Calculated properties

Q: What does LAK give for Li(Ag) in L11 AgPt [R3̄m] (12.5% Li)?
A: The density of states within about 0.4 eV of the Fermi level is 0.374 states/eV per atom.

Q: What does r²SCAN+D3(BJ) give for a rutile IrO₂(100) slab (4.5 Å film)?
A: The surface energy is 2.47 J/m2.

Q: What does DFT-PBEsol give for Al₂Mg [I4₁/amd] (under +1.5% of biaxial strain in the (001) plane)?
A: The density of states within about 0.4 eV of the Fermi level is 0.410 states/eV per atom.

Q: What does DFT (r2SCAN) give for EuSrSi₂Ge₂ [Imm2] (remark: doubtful: it includes the strain energy of another functional's geometry)?
A: The formation energy is -0.51 eV/atom.

Task: estimate the PET-MAD-S 1.6 (machine-learned potential) result for GaAlSc₄Y₂N₈ [P1].
Answer: volume 11.7 Å³/atom

Q: What does r²SCAN+rVV10 give for ReWS₂Te₂ [Pm] (remark: doubtful: it includes the strain energy of another functional's geometry)?
A: The formation energy is -0.29 eV/atom.

Task: estimate the DFT-PBEsol result for V₂CrTa₂N₅ [P3m1].
Answer: density of states within about 0.4 eV of the Fermi level 0.280 states/eV per atom

Q: What does DFT-PBEsol give for a neutral Bi vacancy (4-fold site) in Y2PdNiBi2 [R3m] (24-atom cell, from the pure elements)?
A: The formation energy is 3.78 eV.

Task: estimate the DFT (r2SCAN) result for a neutral Sn vacancy in SnSiO4 [Cmmm] (under +2% of biaxial strain in the (001) plane ({001} on the underlying tetragonal axes), 24-atom cell) (remark: doubtful: the moment doesn't fit the electron count, so bands are partly filled on this k-mesh).
Answer: net spin moment of the cell 2.416 μB and largest spin moment on one atom 0.293 μB

Task: estimate the DFT-PBEsol result for AlIn₂Cu₃O₆ [C2/m].
Answer: mean electron effective mass 0.53 m_e

Task: estimate the r²SCAN+rVV10 result for Al₂Co [P3̄m1].
Answer: density of states within about 0.4 eV of the Fermi level 0.482 states/eV per atom, spin polarisation near the Fermi level -28.18 % and largest spin moment on one atom 1.026 μB

Q: What does MS2 give for a TiSiC₂(112̄0) slab [P3m1] (9.7 Å film)?
A: The ionization energy is 4.27 eV.

Q: What does DFT-PBE give for the (10-10) surface of InAlSe3 [R32] (3.9 Å film)?
A: The calculated band gap is 1.32 eV.

Task: estimate the DFT (LDA) result for a β-Si₃N₄(0001) slab [P6₃/m] (4.4 Å film).
Answer: calculated smallest direct gap 1.398 eV
Experiment gives bulk Si3N4 (c (cubic), Fd-3m) a band gap of 4.8 eV.

Task: estimate the DFT-PBE result for the (001) surface of rock-salt ScN [Fm-3m] (6.8 Å film).
Answer: calculated smallest direct gap 0.183 eV
Measurements on bulk ScN (rock-salt, Fm-3m) find a smallest direct gap of 2.1 eV.

Task: estimate the RPBE result for a Zr₂Si(101) slab [I4/mcm] (4.1 Å film) (remark: doubtful: it includes the strain energy of another functional's geometry).
Answer: surface energy 1.79 J/m2

Q: What does PET-OMat-S (machine-learned potential) give for Mn₂Sb [P4/nmm] (remark: not the ground state)?
A: The volume is 16.8 Å³/atom.
In experiments on Mn2Sb (P4/nmm), the volume is 18.17 Å³/atom (diffraction).

Task: estimate the DFT-PBE result for B2 RuSc.
Answer: volume 16.6 Å³/atom
When it is measured, the volume is 16.43 Å³/atom (diffraction).

Q: What does DFT (r2SCAN) give for TiCoNiSi6 [P3m1]?
A: The density of states within about 0.4 eV of the Fermi level is 0.258 states/eV per atom.

Task: estimate the DFT (LDA) result for an Al₄GaP₄As(010) slab [Cm] (7.9 Å film).
Answer: electron affinity 4.52 eV

Task: estimate the DFT-PBE result for a (100) film of ZrTiO4 (about 10 Å thick).
Answer: electron affinity 4.11 eV

Task: estimate the DFT (LDA) result for Li4AlGa3O8 [C2].
Answer: mean electron effective mass 0.43 m_e

Q: What does PET-MAD-S 1.6 (machine-learned potential) give for V(Ga)× (4-fold site) in AlGaNAs [P3m1] (32-atom cell, from the pure elements)?
A: The formation energy is 0.91 eV.

Task: estimate the HSE06+D3(BJ) result for I substituting for S in a sheet of GaS (1 in 18).
Answer: calculated widest gap near the Fermi level 2.643 eV, calculated gap between filled and empty levels 0.000 eV and largest spin moment on one atom 0.055 μB